cubic BiAgSrBa in F-43m, (111) biaxial strain, ε = +1.5%
functional: HSE06 hybrid DFT
volume: 35.9 Å³ per atom

ScTaIr2 in Cmmm
functional: MACE-MPA-0 (machine-learned potential)
lowest optical phonon at the zone centre (negative if imaginary): -49.33 cm⁻¹

tetragonal Be$_{2}$GeSiP$_{4}$ in I-4
functional: PET-OMat-S (machine-learned potential)
energy of formation: -0.35 eV per atom

rhombohedral BiSc$_{2}$NaO$_{6}$ in R3, under 16 GPa
functional: SevenNet-0 (machine-learned potential)
remark: without LO-TO splitting
top optical phonon: 682 cm⁻¹

trigonal Al$_{2}$Ga$_{4}$P$_{5}$Sb in P3m1
functional: r2SCAN meta-GGA
lowest optical phonon at the zone centre (negative if imaginary): 43.11 cm⁻¹

rhombohedral Mg$_{2}$Hf$_{3}$ in R-3m
functional: HSE06 hybrid DFT
density of states within about 0.2 eV of the Fermi level: 0.802 states/eV per atom

tetragonal CaCsP in P4/nmm, (001) biaxial strain, ε = -1%
functional: r2SCAN+D4
remark: without LO-TO splitting
top optical phonon: 252 cm⁻¹

tetragonal Sn$_{2}$ZnCuSb$_{4}$ in I-4, under 4.5 GPa
functional: GAM
density of states within about 0.2 eV of the Fermi level: 0.389 states/eV per atom

tetragonal LuSeF in P4/nmm
functional: r2SCAN meta-GGA
energy of formation: -3.06 eV per atom

orthorhombic Mo$_{2}$W in Cmmm
functional: HSE06 hybrid DFT
density of states within about 0.2 eV of the Fermi level: 0.400 states/eV per atom

tetragonal Ru$_{5}$TaSi$_{4}$ in P4/mmm, (110) biaxial strain, ε = -0.75%
functional: r2SCAN meta-GGA
lowest optical phonon at the zone centre (negative if imaginary): 26.63 cm⁻¹

tetragonal Al$_{4}$GaAs$_{4}$Sb in I-4m2
functional: mBJ
mean electron mass: 0.20 electron masses

VCr3S6 in R-3
functional: r2SCAN meta-GGA
remark: not the ground state
calculated band gap: 0.60 eV

tetragonal BP in P4$_{2}$/mnm
functional: r2SCAN meta-GGA
volume: 12.3 Å³ per atom
measured: BP (F-43m): volume = 11.68 Å³/atom (diffraction)

Ca2PdH4 in I4/mmm
functional: HSE06 hybrid DFT
calculated band gap: 0.72 eV

Sr4Au4BiSb3 in P-43m
functional: SevenNet-0 (machine-learned potential)
remark: without LO-TO splitting
top optical phonon: 124 cm⁻¹

cubic WNb in Fd-3m, -1% uniaxial deformation along [001]
functional: MVS
density of states within about 0.2 eV of the Fermi level: 0.685 states/eV per atom
mean Fermi velocity: 6.771 10⁵ m/s

monoclinic NaK$_{2}$RbBr$_{4}$ in P2/m, (001) biaxial strain, ε = +3%
functional: DFT (PBEsol)
energy relative to the unstrained cell: 3.943 meV/atom
mean in-plane stress, positive in tension: 0.598 GPa

3R-AlCuO$_{2}$, (10-10) biaxial strain, ε = +3%
functional: r2SCAN-L
energy relative to the unstrained cell: 24.16 meV/atom
mean in-plane stress, positive in tension: 12.51 GPa

Ba2AgAuO4 in C2/m, +2.25% shear strain between [100] and [001]
functional: TASK
calculated band gap: 1.12 eV

Hf6Ag5Au in Cmm2
functional: r2SCAN meta-GGA
density of states within about 0.4 eV of the Fermi level: 0.475 states/eV per atom

rhombohedral MoS$_{2}$, shear strain of +1.2% between the [1-100] and [0001] directions
functional: rVV10
lowest optical phonon at the zone centre (negative if imaginary): 269.0 cm⁻¹

monoclinic AgHTe in P2$_{1}$/m
functional: vdW-DF3-opt2
lowest optical phonon at the zone centre (negative if imaginary): 61.25 cm⁻¹

orthorhombic Ca$_{2}$CdSbBi in Cmc2$_{1}$
functional: HSE06 hybrid DFT
calculated band gap: 0.66 eV

hexagonal Co$_{3}$N in P6$_{3}$22, (11-20) biaxial strain, ε = -0.75%
functional: PET-OMat-S (machine-learned potential)
remark: without LO-TO splitting
top optical phonon: 557 cm⁻¹

InAl5As6 in R3
functional: PET-OMAD-S (machine-learned potential)
elastic constant C44: 28.37 GPa
Poisson's ratio (Hill average): 0.281
Vickers hardness (empirical estimate): 5.042 GPa
longitudinal speed of sound in a polycrystal: 5.182 km/s
transverse speed of sound in a polycrystal: 2.858 km/s
elastic Debye temperature: 330.2 K

PtPdAl2 in Fm-3m
functional: r2SCAN meta-GGA
energy of formation: -0.99 eV per atom

tetragonal GaZnZr$_{2}$ in P4/mmm, in the Zr$_{2}$ZnAl lattice
functional: optPBE-vdW
calculated band gap: 0.00 eV

Y2ScInN4 in Cmmm, +2.4% biaxial strain in the (001) plane, other dimensions held
functional: PBE0
calculated band gap: 2.49 eV

orthorhombic Al$_{3}$InN$_{4}$ in Amm2, (001) biaxial strain, ε = +3%
functional: HSE12
calculated band gap: 3.53 eV

tetragonal Ti$_{2}$K$_{2}$F$_{4}$Br$_{3}$Cl in I4mm
functional: r2SCAN meta-GGA
net moment: 0.17 μB per atom

Ca3Sn2PbTe6 in C2/m, +0.5% biaxial strain in the (001) plane
functional: DFT (PBEsol)
calculated band gap: 0.42 eV